Calculated properties

At the DFT (PBEsol) level, a neutral aluminum-on-manganese antisite (next to 4 Fe and 4 Mn) in intermetallic Mn2FeAl (F-43m, No. 216) (cell size N_atoms = 32) (remark: doubtful) shows a near-Fermi-level density of states (DOS, window half-width ≈ 0.4 eV) of 1.029 states/eV per atom and a spin polarization around the Fermi energy of 73.18 %.
At the DFT (PBEsol) level, the sodium scandium bromide Na3ScBr6 (P-31c, No. 163) shows a V/N of 29.7 Å^3/atom. Experiment gives it a volume of 29.78 Å³/atom (diffraction).
According to r²SCAN+rVV10+SOC, the cobalt platinum nickel silicide Co3Pt2NiSi3 (P3m1, No. 156) has a near-Fermi-level density of states (DOS, window half-width ≈ 0.4 eV) of 0.588 states/eV per atom.
At the hybrid DFT (HSE06) level, a (10-10)-oriented slab of titanium germanide Ti2Ge (approximately 12 Å thick, with Zr on the outermost Ti sites) (remark: doubtful: this k-mesh is coarse for a metal) shows a WF of 3.41 eV.
At the hybrid DFT (HSE06) level, a (100)-oriented slab of yttrium palladium silicide YPd2Si2 (approximately 8 Å thick) (remark: doubtful) shows a near-Fermi-level density of states (DOS, window half-width ≈ 0.2 eV) of 0.443 states/eV per atom.
According to vdW-DF-C09, an aluminum-for-carbon substitution in C2 K2 Mg1 O6 (R-3m, No. 166) (substituted fraction x = 1/8) (remark: doubtful: it includes the strain energy of another functional's geometry) has a substitution energy E_sub of 0.35 eV.
At the r²SCAN-L level, the (010) surface of CuGe2As3 (Imm2) (5.9 Å film) (remark: doubtful: it includes the strain energy of another functional's geometry) shows a γ_surf of 0.61 J/m^2.
According to DFT (PBEsol), the lanthanum tin germanide La5Sn2Ge (Pbam, No. 55) has a V/N of 31.6 Å^3/atom.
At the DFT (PBEsol) level, a neutral Ti vacancy in Ba3Ti2S7 (I4/mmm) (24-atom cell, from the pure elements) (remark: doubtful: the cell's symmetry or starting geometry may have kept it from a lower structure) shows a ΔE_f of 7.35 eV.
According to DFT (PBEsol), Ga6 Ge5 La3 Si1 (R3, No. 146) has a V/N of 22.0 Å^3/atom.
At the DFT (r2SCAN) level, Pd8Zn2Sb (C2/m) shows an E_f of -0.40 eV atom⁻¹.
According to PBEsol+DMFT, Hf4 Mn1 N24 Nb4 Ti15 (I4mm, No. 107) has a maximum PM-phase persistent d-shell moment of 4.477 Bohr magnetons and a maximum instantaneous local moment of a d shell of 4.539 Bohr magnetons.
According to r²SCAN+D4, S substituting for F (3-fold site) in KCd2F5 (Immm) (1 in 20) has a calculated max. energy gap near E_F of 1.918 eV and a calculated E_LUMO − E_HOMO of 0.922 eV.
According to DFT (r2SCAN), the (010) surface of Ir5RhAl6 (Cmmm) (19.0 Å film) has a nearest-neighbor distance averaged over all atoms of 2.543 Å, a distance between the top and bottom atomic planes of the slab of 17.18 Å and a separation of the closest pair of atoms of 2.476 Å.
At the rMS-RPBEl level, a neutral palladium-site vacancy (site 2 of 2) in intermetallic TiPd3 (I4/mmm, No. 139) (palladium-rich, 32 atoms/cell) (remark: doubtful: it includes the strain energy of another functional's geometry) shows a ΔE_f of 2.22 eV.
According to DFT (PBEsol), the (110) surface of Pb2Sn2SSe3 (P4mm) (14.9 Å film) has a nearest-neighbor distance averaged over all atoms of 2.800 Å, a distance between the top and bottom atomic planes of the slab of 11.96 Å and a separation of the closest pair of atoms of 2.656 Å.